Calculated properties

At the PBEsol level, ordered W<sub>0.5</sub>Mo<sub>0.5</sub>O<sub>2</sub> (P-42<sub>1</sub>m, No. 113) (remark: doubtful: it includes the strain energy of another functional's geometry) shows a ΔH<sub>f</sub> of -2.0 eV/atom.
According to MACE-MPA-0 (machine-learned potential), the calcium tin titanium oxide Ca<sub>2</sub>SnTiO<sub>6</sub> (P4/mmm, No. 123) has a ΔH<sub>f</sub> of -2.7 eV/atom.
According to r2SCAN, Ti<sub>2</sub>V<sub>2</sub>Si<sub>3</sub>Ge (Pm, No. 6) has a ΔH<sub>f</sub> of -0.5 eV/atom.
At the r2SCAN level, CaGa<sub>2</sub> intermetallic (P6/mmm, No. 191) (started as P-3m1) (remark: doubtful: it includes the strain energy of another functional's geometry) shows a ΔH<sub>f</sub> of -0.5 eV/atom. In experiments on CaGa2 (P63/mmc), the formation enthalpy is -116 kJ/mol (give or take 0.05, at 298 K, by liquid-gallium solution calorimetry).
According to PBE, Nb<sub>2</sub>CN (I4/mmm, No. 139) has a ΔH<sub>f</sub> of -0.8 eV/atom.
According to PET-MAD-S 1.6 (machine-learned potential), the tungsten zirconium carbide W<sub>2</sub>ZrC<sub>3</sub> (P-3m1, No. 164) has a ΔH<sub>f</sub> of -0.2 eV/atom.
At the PBEsol level, HgS4Sc2 (P-42m, #111) (remark: doubtful: it includes the strain energy of another functional's geometry) shows a ΔH<sub>f</sub> of -1.2 eV/atom.
At the PBE level, KNi3Sn3 (Pmmn) shows a ΔH<sub>f</sub> of -0.1 eV/atom.
According to rVV10, SbBN<sub>2</sub> (P-6m2, No. 187) has a ΔH<sub>f</sub> of 1.4 eV/atom.
According to r2SCAN, Pt<sub>3</sub>Ni<sub>3</sub>Sn<sub>2</sub> intermetallic (P-4m2, No. 115) (remark: doubtful: it includes the strain energy of another functional's geometry) has a ΔH<sub>f</sub> of -0.3 eV/atom.
At the rev-vdW-DF2 level, the lead zinc telluride PbZnTe<sub>2</sub> (P3m1, No. 156) shows a ΔH<sub>f</sub> of -0.3 eV/atom.
At the MACE-MPA-0 (machine-learned potential) level, SnCdSSe (P4/mmm, No. 123) (remark: doubtful: it includes the strain energy of another functional's geometry) shows a ΔH<sub>f</sub> of -0.4 eV/atom.
At the r2SCAN level, the strontium zirconium titanium oxide Sr<sub>2</sub>ZrTiO<sub>6</sub> (P4/mmm, No. 123) shows a ΔH<sub>f</sub> of -3.5 eV/atom.
According to PET-OMat-S (machine-learned potential), TaVSe5 (I4mm) has a ΔH<sub>f</sub> of -0.2 eV/atom.
According to PBEsol, the palladium arsenide PdAs<sub>2</sub> (C2/c, No. 15) (remark: doubtful: it includes the strain energy of another functional's geometry) has a ΔH<sub>f</sub> of -0.3 eV/atom.
According to PBEsol, Zn4S2SeTe (P3m1) has a ΔH<sub>f</sub> of -0.6 eV/atom.
According to PET-OMat-S (machine-learned potential), the vanadium tungsten silicide VWSi<sub>4</sub> (Amm2, No. 38) has a ΔH<sub>f</sub> of -0.2 eV/atom.
At the PBE level, Zr2PbO3 (P-6m2) (remark: doubtful: it relaxed to a cell whose proportions differ from the given one's by over 8%) shows a ΔH<sub>f</sub> of -2.1 eV/atom.
According to BLYP, LaYAl2O6 (I-42m) (remark: doubtful: it includes the strain energy of another functional's geometry) has a ΔH<sub>f</sub> of -3.4 eV/atom.
At the rVV10 level, ordered SnS<sub>0.25</sub>Se<sub>0.75</sub> (P-1, No. 2) (remark: doubtful: the k-mesh, or the interpolation on it, may be too coarse) shows a ΔH<sub>f</sub> of -0.5 eV/atom.
At the WC level, Pb2ZrTiO6 (Pmm2) (remark: doubtful: it includes the strain energy of another functional's geometry) shows a ΔH<sub>f</sub> of -2.5 eV/atom.
At the PET-OMat-S (machine-learned potential) level, the rubidium niobium selenide Rb<sub>3</sub>NbSe<sub>4</sub> (I-42m, No. 121) shows a ΔH<sub>f</sub> of -1.1 eV/atom.
According to PBE, the scandium cobalt tin silicide Sc<sub>3</sub>Co<sub>9</sub>Sn<sub>3</sub>Si<sub>2</sub> (P-62m, No. 189) has a ΔH<sub>f</sub> of -0.4 eV/atom.
At the SevenNet-0 (machine-learned potential) level, Mg<sub>2</sub>PtGa intermetallic (F-43m, No. 216) shows a ΔH<sub>f</sub> of -0.5 eV/atom.